First-principles data

PBE+D3(BJ) run on Bi2Te3-type In2Te3 (R-3m), sheet, 3 layers finished: work function Φ = 5.2 eV
DFT-r2SCAN run on ZrTiCoSi2 (No. 119), (1 0 0)-oriented surface, 7.6 Å film finished: mean density of states in a window of roughly ±0.2 eV centred on EF = 0.555 states/eV per atom, electron spin polarization in an energy window around EF = -3.18 %, maximum spin magnetic moment on a single atom = 0.648 Bohr magnetons
DFT (LDA) run on ZrWC2 (No. 187), (11-20)-oriented surface, 9.3 Å film finished: work function Φ = 3.6 eV
WC run on CoFe (No. 65), (1 0 0)-oriented surface, 5.6 Å film finished: mean density of states in a window of roughly ±0.2 eV centred on EF = 1.154 states/eV per atom, electron spin polarization in an energy window around EF = -61.41 %, maximum spin magnetic moment on a single atom = 2.789 Bohr magnetons
DFT-r2SCAN run on LaNi2P2 (No. 139), (1 0 0)-oriented surface, 5.9 Å film finished: avg. NN distance rNN = 2.354 angstrom, separation of the film's two opposite outermost atomic planes = 4.208 angstrom, shortest interatomic distance = 2.149 angstrom
PET-MAD-S 1.6 (machine-learned potential) run on TiAg3 (No. 44) finished: B0 = 101 GPa
DFT (LDA) run on ordered Sn0.25Ge0.625Si0.125 (No. 160), neutral vacant Ge site (site 1 of 5), 32-atom cell, from the pure elements finished: formation enthalpy = 0.2 eV
r²SCAN+D3(BJ) run on W2S3Te (Pmc21), sheet, 1 layer (remark: doubtful) finished: ionisation energy = 5.0 eV
DFT-PBEsol run on AuFeTe2 (No. 164) (remark: doubtful) finished: lattice parameter along the a axis = 4.154 angstrom, c lattice constant = 5.475 angstrom, D_calc = 10.31 g/cm³, avg. NN distance rNN = 2.659 angstrom, shortest interatomic distance = 2.633 angstrom
DFT-r2SCAN run on KCrS2 (R-3m) finished: maximum spin magnetic moment on a single atom = 3.097 Bohr magnetons; vs experiment: ordered moment = 3.04 μB (powder, for Cr, neutron diffraction)
rigid-ion Morse (force field) run on ordered Sn0.5Ge0.25Si0.25O2 (No. 10) finished: V/N = 10 A^3/atom
DFT-r2SCAN run on Li4RhH4 (No. 87), substitutional Pd on the Rh site, 1 in 4 (remark: doubtful: it includes the strain energy of another functional's geometry) finished: energy of substitution = 0.5 eV
PET-OMAD-S (machine-learned potential) run on γ-titanium aluminide (No. 123), (1 1 0)-oriented surface, 6.0 Å film finished: surface energy = 1.8 J m⁻²
PBE+D3(BJ) run on ordered Zr0.5Ti0.5Se2 (No. 10) finished: V/N = 22 A^3/atom; vs experiment: volume = 23.13 Å³/atom (diffraction)
DFT-PBE run on ordered Zr0.5Ti0.5O2 (No. 119), neutral vacant Zr site, under +1.6% of biaxial strain in the (001) plane, 30-atom cell finished: total spin magnetic moment of the cell = 4.001 Bohr magnetons
r²SCAN+SOC run on LaBi2Pb (No. 123) (remark: doubtful: it includes the strain energy of another functional's geometry) finished: LaPb3–LaBi3 mixing energy (Pm-3m endmembers as reference) = -17.25 meV atom⁻¹